First-principles data

1. orthorhombic RbAsH2 [Imm2, No. 44]: DFT (LDA) lowest optical phonon at the zone centre (negative if imaginary) 72.38 cm⁻¹
2. Cd4ZnS3Te2 [R3m]: TASK hole mass (harmonic mean over directions) 0.368 m_e
3. monoclinic TlCu3S2 [C2/m, No. 12]: DFT-PBEsol energy of formation -0.24 eV per atom [experimental value: formation enthalpy -159 kJ/mol (298 K, EMF)]
4. trigonal HfSn2S4Se2 [P-3m1, No. 164]: rVV10 (remark: without LO-TO splitting) top optical phonon 313 cm⁻¹
5. Al2Tl2SSe3 [P3m1], -3% biaxial strain in the (0001) plane: DFT (r2SCAN) energy relative to the unstrained cell 17.23 meV/atom, mean in-plane stress, positive in tension -4.204 GPa
6. monoclinic GeTiO4 [Cc, No. 9]: DFT-PBEsol volume 21.1 Å³ per atom
7. Ba4As2HBr [R-3m], +3% biaxial strain in the (0001) plane: DFT (LDA) (remark: doubtful) mean electronic relative permittivity 7.056, long-wavelength refractive index (mean over directions) 2.656
8. tetragonal YZrZn2 [P4/mmm, No. 123]: hybrid DFT (HSE06) lowest optical phonon at the zone centre (negative if imaginary) 117.8 cm⁻¹
9. hexagonal TiNbAl [P6_3/mmc, No. 194], shear strain of +3.6% between the [11-20] and [1-100] directions: rev-vdW-DF2 density of states within about 0.2 eV of the Fermi level 0.489 states/eV per atom, energy relative to the unstrained cell 4.960 meV/atom, shear stress 2.643 GPa
10. trigonal TiCuAl4 [P3m1, No. 156]: DFT (r2SCAN) density 3.948 g/cm³, mean distance to the nearest neighbour 2.714 Å, lattice constant a 2.821 Å, mean distance from the Ti site to its 12 nearest neighbours 2.793 Å
11. V2RhSi2 [P4/mbm], on the lattice of Ti2RhSi2: optB88-vdW density of states within about 0.2 eV of the Fermi level 0.676 states/eV per atom, spin polarisation near the Fermi level 34.39 %, largest spin moment on one atom 0.719 μB
12. orthorhombic BaSrCaFeO5 [Imm2, No. 44]: PET-OMat-S (machine-learned potential) volume 14.7 Å³ per atom
13. MgHgO2 [R-3m], -1% uniaxial strain along [1-100]: DFT-PBEsol calculated band gap 1.78 eV
14. orthorhombic MgHg3Se2Te2 [Cmm2, No. 35]: DFT (LDA) (remark: doubtful: it includes the strain energy of another functional's geometry) energy of formation -0.37 eV per atom
15. tetragonal AgInCl4 [I-4, No. 82], at 6 GPa: DFT (LDA) (remark: doubtful: it relaxed to a cell whose proportions differ from the given one's by over 8%; without LO-TO splitting) top optical phonon 341 cm⁻¹
16. tetragonal PtCuGa4 [P4/mmm, No. 123]: rev-vdW-DF2 density of states within about 0.2 eV of the Fermi level 0.315 states/eV per atom